{"compound": "Mo₆SbS₈", "space_group": "R3̄, #148", "system": "neutral Sb-on-S antisite defect (next to 3 Mo and 1 Sb), 30-atom host supercell", "method": "PBE", "DOS within ~0.4 eV of E_F [states/eV per atom]": 0.463}
{"compound": "romarchite (tin monoxide)", "method": "LDA", "cell volume per atom [Å³/atom]": 16.7, "expt.": "volume 18.13 Å³/atom (296 K, diffraction)"}
{"compound": "silicon (Si)", "system": "(111) facet, film thickness: 6.3 Å, termination: H", "method": "HSE06@PBE", "EA [eV]": 3.20}
{"compound": "TaNbC", "space_group": "Cm, #8", "method": "PW91", "remark": "doubtful: it includes the strain energy of another functional's geometry", "ΔE_f [eV per atom]": -0.60}
{"compound": "coccinite (mercuric iodide)", "system": "atomically thin sheet, 1-layer", "method": "PBE+D3(BJ)", "cleaving energy [J/m2]": 0.23}
{"compound": "Tl₆SeI₅", "space_group": "Imm2, #44", "system": "distant pair", "method": "r2SCAN+rVV10", "length of lattice vector a [Å]": 9.884, "lattice constant b [Å]": 13.66, "c-axis lattice parameter [Å]": 12.94, "shortest Se–Se distance [Å]": 4.942}
{"compound": "rocksalt zirconium nitride(001) slab", "system": "4.6 Å thick layer", "method": "LDA", "work function [eV]": 2.98, "expt.": "ZrN (Fm-3m): work function 3.9 eV"}
{"compound": "HfTaSe₄", "space_group": "P2/m, #10", "system": "atomically thin sheet, layer count 2", "method": "r2SCAN+D3(BJ)-ATM", "work function [eV]": 4.90}
{"compound": "B1 indium phosphide(001) slab", "system": "13.7 Å thick layer", "method": "RPBE", "work function [eV]": 4.52, "expt.": "InP (zincblende, F-43m): work function 4.65 eV (5e+15 carriers per cm³, 300 K, n-type, photoemission)"}
{"compound": "Hf₃ZrTi₂N₆", "space_group": "P2/m, #10", "method": "PBEsol", "length of lattice vector a [Å]": 5.432, "lattice constant b [Å]": 3.128, "c-axis lattice parameter [Å]": 7.662}
{"compound": "hafnium silicate (HfSiO₄)", "space_group": "Pmn2₁, #31", "system": "(100) facet, 7.5 Å thick layer", "method": "revPBE", "E_vac − E_VBM [eV]": 5.91}
{"compound": "PdPt2Ni", "space_group": "Pmmm", "system": "(110) surface, 8.9 Å film", "method": "PBE", "surface formation energy [J/m2]": 1.48}